formula	space group	case	functional	remark	result	measured
CrSiSe3	R-3	-	r2SCAN+rVV10	-	maximum atom-resolved spin moment 3.169 Bohr magnetons	-
CrSiO3	Pmma	spin-parallel state	rev-vdW-DF2	-	maximum atom-resolved spin moment 3.576 Bohr magnetons	-
RuCa2O4	Cmce	at 8 GPa	HSE06 hybrid DFT	-	maximum atom-resolved spin moment 1.504 Bohr magnetons	RuCa2O4 (Pbca): ordered moment 1.3 μB (for Ru, by neutron diffraction, on a powder)
GdSH	P4/nmm	at 2 GPa	r2SCAN+SOC	-	maximum atom-resolved spin moment 6.738 Bohr magnetons; maximum absolute site-resolved orbital moment m_orb 0.005 Bohr magnetons	-
C4H12Br4FeAs	F-43m	at 2 GPa	DFT-LDA	-	maximum atom-resolved spin moment 3.521 Bohr magnetons; orientationally averaged effective hole mass (harmonic average) 0.925 m0	-
UYO4	P4/mmm	-	HSE06 hybrid DFT	-	maximum atom-resolved spin moment 0.978 Bohr magnetons	-
Sn4PtIr3Mn4	P-43m	spin-parallel state	BLYP	-	maximum atom-resolved spin moment 3.422 Bohr magnetons; electronic density of states near the Fermi level (within about 0.4 eV) 0.786 states/eV per atom; spin polarization near EF -37.01 %	-
C32H22CuN8O4S4	P1	at 4 GPa	r2SCAN+D3(BJ)	-	maximum atom-resolved spin moment 0.354 Bohr magnetons	-
CsKUBr6	F-43m	+0.5% biaxial strain in the (111) plane	DFT (PBEsol)	-	maximum atom-resolved spin moment 2.083 Bohr magnetons; strain energy Es 0.090 meV/atom; average in-plane stress (σxx + σyy)/2 (tensile > 0) 0.112 GPa	-
NbFeBiSrO6	R3	-2.25% (0001) biaxial strain	mBEEF	-	maximum atom-resolved spin moment 3.637 Bohr magnetons; strain energy Es 11.33 meV/atom; average in-plane stress (σxx + σyy)/2 (tensile > 0) -5.636 GPa	-
Al2Ni3Co	Pmmm	magnetic ordering: UUD	MS0	-	maximum atom-resolved spin moment 1.788 Bohr magnetons	-
LiGdS2	R-3m	lattice fixed to that of GdInS2	DFT (PBEsol)	-	maximum atom-resolved spin moment 6.779 Bohr magnetons	-
CoPd2K2S4	Fmmm	collinear AFM, moments changing sign from one (001) plane to the next	r2SCAN meta-GGA	-	maximum atom-resolved spin moment 1.067 Bohr magnetons	-
MnCr2ZrO8	Cm	lattice fixed to that of TiCr2MnO8	HSE03	-	maximum atom-resolved spin moment 2.548 Bohr magnetons	-
FePd4	I4/m	spins parallel	DFT-LDA	-	maximum atom-resolved spin moment 3.230 Bohr magnetons	-
ReWNb2S8	Pmm2	lattice fixed to that of Nb2WReSe8	r2SCAN+rVV10	doubtful: two programs disagree under rVV10	maximum atom-resolved spin moment 0.462 Bohr magnetons	-
Al3MnNi2Y3	P-62m	spin-parallel state	GAM	-	maximum atom-resolved spin moment 3.373 Bohr magnetons	-
UO2Br	Cmcm	under uniaxial strain of +0.8% in the [100] direction	r2SCAN+D3(BJ)	-	maximum atom-resolved spin moment 0.869 Bohr magnetons; strain energy Es 1.507 meV/atom; uniaxial normal stress (compression negative) 2.877 GPa	-
MnBa2TeO6	Fm-3m	-	MS2	-	maximum atom-resolved spin moment 4.463 Bohr magnetons	ordered moment 4.34 μB (for Mn, 2.1 K, neutron powder diffraction)
CrSnInCl6	P3	+4.5% shear, axes [1-100] and [11-20]	TASK	-	maximum atom-resolved spin moment 2.957 Bohr magnetons	-
Fe4N3	I4/mmm	spins ferromagnetic	HSE06 hybrid DFT	-	maximum atom-resolved spin moment 3.428 Bohr magnetons	-
Fe2P2O7	P2_1/c	-	SCAN	-	maximum atom-resolved spin moment 3.679 Bohr magnetons	-
InMn2CuTe4	I-42m	-	r2SCAN+rVV10	-	maximum atom-resolved spin moment 4.338 Bohr magnetons	-
FeCa2N2	C2/m	-	HSE06 hybrid DFT	not the ground state	maximum atom-resolved spin moment 2.656 Bohr magnetons	-